DFT results

Formula & Symmetry & System & Theory & Result & expt. \\
\hline
GeSi7 & I-42m & - & GW (G0W0@PBE) & theoretical direct band gap 1.158 eV & - \\
ordered Al$_{0.625}$Ga$_{0.375}$As & Pmm2 & - & M11 & theoretical direct band gap 5.729 eV & - \\
AtBr2Cl & Cmc21 & - & HISS+SOC & theoretical direct band gap 2.581 eV; orientationally averaged effective hole mass (harmonic average) 2.430 mₑ & - \\
CdAuF$_5$ & P-1 & -1.5% biaxial strain in the (001) plane & HSE & theoretical direct band gap 4.566 eV; orientationally averaged effective hole mass (harmonic average) 1.995 mₑ & - \\
ZrMo2O8 & C2/m & +1.6% uniaxial strain along [001], other dimensions held & RS-DDH & theoretical direct band gap 4.991 eV & - \\
C$_{10}$H$_6$Cl$_2$N$_2$S$_2$ & P-1 & - & r²SCAN+D3(BJ)-ATM & theoretical direct band gap 2.629 eV & - \\
H$_2$CdF$_4$ & C2/m & on the lattice of H2HgF4 & HSE06+D3(BJ) & theoretical direct band gap 6.400 eV & - \\
NbSe$_2$Cl$_2$ & - & 2D form, +2% uniaxial strain in its plane, at right angles to a shortest lattice vector & HSE12 & theoretical direct band gap 2.403 eV; orientationally averaged effective hole mass (harmonic average) 9.166 mₑ & - \\
Ag$_2$MgSnS$_4$ & Ama2 & - & PBE0 & theoretical direct band gap 2.128 eV & - \\
Cu$_2$SrSnSe$_4$ & I-42m & at 6 GPa & HSE & theoretical direct band gap 1.052 eV & - \\
CrS$_2$ & Fmm2 & on the lattice of VS2 & HSE06+D3(BJ) & theoretical direct band gap 0.968 eV; median photon energy of the optical transitions 2.387 eV & - \\
Ga3Al3P2Sb4 & Cm & - & HSE & theoretical direct band gap 0.723 eV & - \\
ordered Mg$_{0.5}$Zn$_{0.5}$O & C2/m & +1.5% biaxial strain in the (001) plane & GGA-PBEsol & theoretical direct band gap 1.989 eV & Mg0.5Zn0.5O (alloy, P63mc): band gap 4.5 eV (film) \\
AuAsSe$_4$ & C2/c & - & r²SCANh & theoretical direct band gap 1.369 eV & - \\
In$_5$Ga$_3$Se$_7$S & P3m1 & +0.8% biaxial strain in the (0001) plane & evGW@r²SCAN & theoretical direct band gap 1.539 eV & - \\
AlB6N7 & R3 & - & r²SCANh & theoretical direct band gap 5.359 eV & - \\
Cs$_2$KHS$_2$O$_8$ & C2/m & on the lattice of Cs2KHSe2O8 & GW (G0W0@HSE06) & theoretical direct band gap 8.473 eV & - \\
Al8C2S7O & Cm & -1.5% biaxial strain in the (010) plane & HSE & theoretical direct band gap 3.195 eV; strain energy per atom 3.123 meV atom⁻¹; mean in-plane stress σ$_∥$ (positive = tensile) -1.747 GPa & - \\
InGaN2 & P-3m1 & - & HSE & theoretical direct band gap 1.833 eV; orientationally averaged effective hole mass (harmonic average) 0.590 mₑ & In0.5Ga0.5N (alloy, wurtzite, P63mc): band gap 1.75 eV (film, 295 K, optical absorption) \\
LaAgSeSO8 & P3m1 & +2.4% biaxial strain in the (0001) plane & GGA-PBEsol & theoretical direct band gap 2.465 eV & - \\
MgLa$_2$SiSe$_6$ & R-3 & - & HSE & theoretical direct band gap 1.318 eV & - \\
WMoS3Se & - & sheet, +2% uniaxial strain in its plane, at right angles to a shortest lattice vector & evGW0@r²SCAN & theoretical direct band gap 2.647 eV & - \\
Ag$_4$In$_4$Se$_5$S$_3$ & P1 & +1% biaxial strain in the (001) plane & sX-LDA & theoretical direct band gap 1.146 eV & - \\
CTe$_2$ & P4$_2$/mnm & - & mBJ & theoretical direct band gap 1.364 eV & - \\